α-tungsten diphosphide; linear response in PBEsol; electron-phonon coupling parameter λ_el-ph: 0.33
tetragonal Ru2Pd2Be3 (space group I4/mmm); linear response in PBEsol; electron-phonon coupling parameter λ_el-ph: 0.49
orthorhombic Sr2Rh4IrB4 (space group Fmmm); linear response in r2SCAN; electron-phonon coupling parameter λ_el-ph: 0.58
tetragonal BaIr2As2 (space group I4/mmm); linear response in PBEsol; electron-phonon coupling parameter λ_el-ph: 0.64
CaNbO3 (space group Pnma); linear response in PBEsol; electron-phonon coupling parameter λ_el-ph: 0.34
tetragonal SrCu2GeAs (space group I4mm); linear response in PBEsol; electron-phonon coupling parameter λ_el-ph: 0.29
Nb2GeB2 (space group P-6m2); linear response in PBEsol; electron-phonon coupling parameter λ_el-ph: 0.37
tetragonal ZrGa (space group I41/amd); linear response in PBEsol; electron-phonon coupling parameter λ_el-ph: 0.25
hcp TcH; linear response in r2SCAN; electron-phonon coupling parameter λ_el-ph: 0.41
tetragonal Lu2Mg2Ru (space group I4/mmm); linear response in PBEsol; electron-phonon coupling parameter λ_el-ph: 0.22
hexagonal TiBeB (space group P63/mmc); linear response in PBEsol; electron-phonon coupling parameter λ_el-ph: 0.24
Cr3Si-type Nb3Sb; linear response in PBEsol; electron-phonon coupling parameter λ_el-ph: 0.33 [lab value: electron–phonon coupling constant = 0.3 (polycrystal, by McMillan's formula, McMillan equation)]
NaRa7Pt (space group I4mm); linear response in PBEsol; electron-phonon coupling parameter λ_el-ph: 0.31
cubic LuTl (space group Pm-3m); linear response in PBEsol; electron-phonon coupling parameter λ_el-ph: 0.45
tetragonal KHg2Tl2 (space group I4/mmm); linear response in PBEsol; electron-phonon coupling parameter λ_el-ph: 1.81
hexagonal ZrBeB (space group P63/mmc); linear response in PBEsol; electron-phonon coupling parameter λ_el-ph: 0.42